Computed values

[vdW-DF3-opt2] rhombohedral chromium tribromide: computed minimum direct energy gap = 1.40 eV; vs experiment: optical gap 1.48 eV (1.6 K, photoluminescence)
[r2SCAN+rVV10] monoclinic GaTe (C2/m): highest zone-center phonon frequency with LO-TO splitting = 285 cm⁻¹
[rev-vdW-DF2] delta-cesium tin iodide: enthalpy of formation = -0.99 eV per atom
[r2SCANh] wolframite nickel tungstate (remark: in its own antiferromagnetic order): total magnetic moment per atom = 0.00 μB per atom